Simulation summary

wurtzite MgTe (P63mc), -4.5% biaxial strain in the (0001) plane, other dimensions held
functional: PBEsol
remark: without LO-TO splitting
highest zone-center phonon: 301 cm-1

Sc2InAlO6 (R3, rhombohedral), R3 order with 100% unlike pairs
functional: PBE
calculated band gap: 4.08 eV

InAlO3 (P6_3/mmc, hexagonal), +2% biaxial strain in the (0001) plane
functional: r²SCAN
electron effective mass: 0.28 m_e

SiC (silicon carbide) (P3m1, trigonal)
functional: rev-vdW-DF2
lattice constant a: 2.743 Å
lattice constant c: 10.14 Å
density: 3.022 g/cm³
mean distance to the nearest neighbour: 1.809 Å
shortest distance from Si to another atom: 1.805 Å
experiment: SiC (6H, P63mc): density 3.21 g/cm³ (calculated from cell, X-ray)

LaFe4P12 (Im-3, cubic), +1% biaxial strain in the (001) plane
functional: PBEsol
calculated band gap: 0.00 eV
experiment: unstrained LaFe4P12 (Im-3): band gap 0 eV (a metal, no gap)

VOF3 (P-421m)
functional: HSEsol
calculated band gap: 5.13 eV

AlB5P6 (P-6m2, hexagonal)
functional: PBE+D3(BJ)
formation energy: 0.37 eV/atom

V2SbTe (P-6m2), on the lattice of Cr2SbTe
functional: HSE06
calculated band gap: 0.00 eV

Ni3Pt2Mn (P4/mmm, tetragonal)
functional: PET-OMat-S (machine-learned potential)
remark: without LO-TO splitting
highest zone-center phonon: 255 cm-1

GaAl5N6 (P31m, trigonal), -2% biaxial strain in the (11-20) plane
functional: HSE06@PBE
calculated smallest direct gap: 5.121 eV

Mo3ReS4Te4 (Pm, monoclinic), at 2 GPa
functional: r2SCAN+D3(BJ)
lattice constant a: 5.922 Å
lattice constant b: 3.268 Å
lattice constant c: 12.72 Å
density: 7.516 g/cm³
mean distance to the nearest neighbour: 2.511 Å
shortest distance from S to its first shell of neighbours: 2.386 Å

Ru3Rh (Pm-3m), +3% biaxial strain in the (110) plane, other dimensions held
functional: PET-MAD-S 1.6 (machine-learned potential)
lowest optical phonon at the zone centre (negative if imaginary): 42.07 cm⁻¹

Ti3NiSi4 (Pm), -1.5% biaxial strain in the (100) plane
functional: PBEsol
longest distance from Si to its first shell of neighbours: 2.882 Å
strain normal to the (100) plane: 0.970 %

HfFe4Al8 (I4/mmm, tetragonal)
functional: PBE
formation energy: -0.41 eV/atom

In2SeS, 2D sheet, +2.4% biaxial strain in its plane
functional: PBEsol
remark: doubtful
electron affinity: 4.81 eV

PdB (Pnma, orthorhombic)
functional: r²SCAN
remark: doubtful: it relaxed to a cell whose proportions differ from the given one's by over 8%
volume: 10.7 Å³/atom

HfGeSi4N8 (I-4, tetragonal), +0.5% uniaxial strain along [001]
functional: PBE
electron effective mass: 0.55 m_e

YIn3N4 (Pm-3m, cubic)
functional: PET-OMAD-S (machine-learned potential)
shear modulus (Hill average): 100.2 GPa
Young's modulus (Hill average): 248.3 GPa
elastic constant C11: 277.9 GPa
elastic constant C12: 98.98 GPa
elastic constant C44: 108.1 GPa
Poisson's ratio (Hill average): 0.239

InGaPSb (Pmm2, orthorhombic), +1.2% biaxial strain in the (100) plane
functional: vdW-DF-cx
calculated band gap: 0.00 eV

ZrTiSi4 (Pmmn, orthorhombic), +2% biaxial strain in the (010) plane
functional: LDA
calculated band gap: 0.00 eV

Sc2O2S (scandium oxysulfide) (P6_3/mmc, hexagonal), +0.5% uniaxial strain along [1-100]
functional: PET-OMAD-S (machine-learned potential)
energy relative to the unstrained cell: 0.166 meV/atom
uniaxial stress, positive in tension: 0.806 GPa

InAl5N6 (P31m, trigonal)
functional: PBE
formation energy: -1.14 eV/atom

Ta5NbC2N4 (Cm, monoclinic), +3% uniaxial strain along [001], other dimensions held
functional: r²SCAN
remark: doubtful
energy relative to the unstrained cell: 16.12 meV/atom

rock-salt lead selenide (Fm-3m, cubic)
functional: PBEsol
calculated smallest direct gap: 0.293 eV
experiment: smallest direct gap 0.29 eV (rocksalt, 300 K)

ZrO2 (P42/nmc), +2% uniaxial strain along [110]
functional: PBE0
calculated band gap: 6.29 eV
experiment: unstrained ZrO2 (tetragonal, P42/nmc): band gap 5.8 eV

epsilon-cobalt monosilicide, -4.5% biaxial strain in the (001) plane, other dimensions held
functional: GFN1-xTB (tight binding)
remark: without LO-TO splitting
highest zone-center phonon: 537 cm-1
experiment: unstrained CoSi (B20 cubic, P213): highest zone-centre phonon 423.4 cm⁻¹ (single crystal, 40 K, inelastic neutron scattering)

In2GaAlN4 (P3m1, trigonal)
functional: PBE
hole mass (harmonic mean over directions): 0.293 m_e

MoN (molybdenum mononitride) (P6_3/mmc, hexagonal)
functional: PBE
lowest optical phonon at the zone centre (negative if imaginary): 105.0 cm⁻¹

WMoO4 (P-6m2), -0.5% uniaxial strain along [1-100]
functional: PET-MAD-S 1.6+D3(BJ) (machine-learned potential)
energy relative to the unstrained cell: 0.306 meV/atom
uniaxial stress, positive in tension: -2.026 GPa

RhPtPb4 (I422, tetragonal), +6.75% shear strain between [001] and [110]
functional: PET-OMAD-S (machine-learned potential)
energy relative to the unstrained cell: 6.130 meV/atom
shear stress: 1.344 GPa

FeMnPtNi (P2/m, monoclinic)
functional: PBE
remark: not the ground state
density of states within about 0.2 eV of the Fermi level: 1.351 states/eV per atom
mean Fermi velocity: 2.510 10⁵ m/s
spin polarisation near the Fermi level: -1.07 %
largest spin moment on one atom: 2.517 μB

VSnS4 (P3m1, trigonal), -1.5% biaxial strain in the (0001) plane
functional: PBEsol
largest spin moment on one atom: 1.026 μB